With r2SCAN meta-GGA, we obtain for ordered Zr0.5Ti0.5W2 [F-43m] a density of 13.55 g/cm³, an energy above competing phases of 65 meV/atom, a cohesive energy of 7.08 eV/atom and a states at Fermi level of 0.38 per eV per atom. Calculations on the (100) facet of anticotunnite Na2S with r2SCAN+rVV10 yield an ionization energy of 3.44 eV. Calculations on C14 Zn2Ti [P63/mmc] (spin polarisation off) with r2SCAN meta-GGA yield a density of 6.75 g/cm³, a cohesive energy of 2.76 eV/atom and a states at Fermi level of 1.249 per eV per atom. With AFQMC on the volume (with the RPA's size correction and r2SCAN's curve), we obtain for Sr2OTe [P4/nmm] a volume by AFQMC of 26.99 Å³ per atom and a bulk modulus by AFQMC of 49 GPa. With HSE06, with r2SCAN's spin-orbit correction, we obtain for InAuSe2 [Fdd2] (light: 520, lifetime: 1, gap: HSE06, bands: semilocal) a theoretical band gap in the cell of 1.96 eV. With PBEsol+U+V, we obtain for MnCuO2 [C2/m] (element: Mn) a mean U by linear response of 7.40 eV, a mean V to the ligands by linear response of 1.15 eV and a d share of the valence-band top by PBEsol+U+V of 75 %. Calculations on orthorhombic SiSe2 with r2SCAN+rVV10 yield a bulk modulus of 15 GPa. Calculations on the (102) facet of In2GeTe [I-42d] with r2SCAN+rVV10 yield a surface energy of 0.60 J/m². Experimentally, CdBa2S3 (Pnma) has a volume of 27.77 Å³/atom (diffraction). With r2SCAN+rVV10, we obtain for CdBa2S3 [Pnma] a volume of 27.9 Å³ per atom. Calculations on CsCl-type MgPd [Pm-3m] with derived from r2SCAN and from the RPA on formation and cohesion (on r2SCAN's orbitals) yield a disagreement between the RPA's formation energy and the functional's of 0.023 eV per atom. Calculations on MgBeTe2 [I-42d] with AFQMC on cohesion (against r2SCAN+rVV10) yield a correction by AFQMC to the cohesive energy of -0.14 eV per atom. With r2SCAN meta-GGA, we obtain for TiV3 [P4/nmm] a density of 5.66 g/cm³, a cohesive energy of 4.66 eV/atom and a states at Fermi level of 1.22 per eV per atom. With r2SCAN meta-GGA, we obtain for KIrS2 [R-3m] a relative energy of the chalcopyrite form of 180 meV per atom. With r2SCAN+rVV10, we obtain for AlNaRb2O3 [P-1] a formation energy of -2.17 eV per atom. Calculations on CeScGe [I4/mmm] with r2SCAN meta-GGA yield a volume of 25.2 Å³ per atom. Calculations on the (107) facet of Cu6Ba2P5 [I4/mmm] with r2SCAN meta-GGA yield a surface energy of 0.64 J/m².